Simulation summary

formula	symmetry	case	experiment	method	remark	result
LuAgS2	I41/amd	+1.6% biaxial strain in the (100) plane, other dimensions held	-	PET-OMat-S (machine-learned potential)	without LO-TO splitting	highest optical phonon frequency at Γ 286 cm-1
Zn3Ga2O6	R3m, #160	-1% (0001) biaxial strain	-	PBE+D3(BJ)	-	calculated VBM–CBM gap 0.89 eV
zinc-blende GaAs	-	-	volume = 22.59 Å³/atom (diffraction)	GGA-PBE	-	V/N 23.9 Å3/atom
MgGd4Ga12	Im-3m, #229	-	-	PBE+U	-	lattice parameter along the a axis 8.824 angstrom
Rb4HCl3	P4/mmm, #123	under biaxial strain of -1.5% in the (100) plane, other dimensions fixed	-	GGA-PBEsol	-	E_strain 2.277 meV per atom; average in-plane stress (tensile positive) -0.599 GPa
WS2	-	sheet	-	HSE06@PBE	-	calculated VBM–CBM gap 2.56 eV
LaLuScAlO6	R3, #146	-	-	r2SCAN meta-GGA	-	me* 0.77 m_0
SnGe3Si2N8	Pm, #6	+0.5% (010) biaxial strain	-	MACE-MPA-0+D3(BJ) (machine-learned potential)	-	V/N 12.4 Å3/atom
Fe2PCl	P4mm, #99	uniaxial strain ε = +2% along [110]	-	rev-vdW-DF2	-	V/N 17.0 Å3/atom
CdAl2Se2Te2	C2	-	-	SevenNet-0 (machine-learned potential)	-	minimum optical phonon frequency ω_min at the Γ point (imaginary modes negative) 51.96 cm-1
Li2ScTaS4	P2/m, #10	uniaxial strain ε = -3% along [010]	-	GGA-PBE	-	density of electronic states g(E) within roughly 0.2 eV on either side of the Fermi level 0.324 states/eV per atom; E_strain 6.819 meV per atom; uniaxial stress σ (positive in tension) -4.341 GPa
Li2GeO3	Cmc2_1, #36	-0.8% (001) biaxial strain	-	PET-MAD-S 1.6 (machine-learned potential)	-	E_strain 0.640 meV per atom; average in-plane stress (tensile positive) -1.248 GPa
ordered HfS1.2Se0.8	Cm, #8	-2% (001) biaxial strain	-	PBE+D3(BJ)	doubtful: the gap is so narrow that the bands may be inverted	directional harmonic mean hole mass ⟨1/mh*⟩⁻¹ 0.270 m_0
MoReS4	Cm	-	-	DFT-LDA	-	formation energy from the elements -0.84 eV/atom
rock-salt CsCl	-	-	volume = 43.24 Å³/atom (diffraction)	MACE-MPA-0 (machine-learned potential)	-	V/N 43.7 Å3/atom
hcp Co	P6_3/mmc, #194	-	volume = 11.07 Å³/atom (diffraction)	DFT-LDA	-	V/N 10.0 Å3/atom
YbMg2Bi2	P-3m1, #164	-	-	SevenNet-0 (machine-learned potential)	-	minimum optical phonon frequency ω_min at the Γ point (imaginary modes negative) 47.84 cm-1
rutile (TiO2)	-	+1.2% (001) biaxial strain	-	GGA-PBEsol	-	strain perpendicular to the (001) plane -0.736 %
delta-TiN	-	-	C44 = 163 GPa (cubic), Poisson's ratio = 0.19 (cubic), longitudinal speed of sound = 9.4 km/s (Brillouin scattering), transverse speed of sound = 5.72 km/s (Brillouin scattering), Debye temperature = 636 K (rock-salt (B1))	RPBE+SOC	-	single-crystal elastic constant C44 159.7 GPa; Hill-averaged Poisson ratio 0.224; longitudinal sound velocity vl (polycrystalline) 9.735 km/s; polycrystalline shear wave velocity 5.803 km/s; ΘD (elastic) 894.9 K
NaAg2PS4	I-42m, #121	-3.6% axial strain along [001] at fixed cross-section	-	GGA-PBEsol	-	calculated Eg (direct) 2.132 eV
Mo3B	Cmcm, #63	-	-	GGA-PBE	-	minimum optical phonon frequency ω_min at the Γ point (imaginary modes negative) 141.1 cm-1
TiSn2S6	-	2D form	-	GGA-PBE	-	electron affinity (EA) 5.85 eV
h-BN	P6_3/mmc, #194	-1.5% (0001) biaxial strain	-	SCAN	doubtful	directional harmonic mean hole mass ⟨1/mh*⟩⁻¹ 0.938 m_0
CaTi2O5	Pmmn, #59	P = 5 GPa	-	GFN1-xTB (tight binding)	doubtful: it relaxed to a cell whose proportions differ from the given one's by over 8%	V/N 8.4 Å3/atom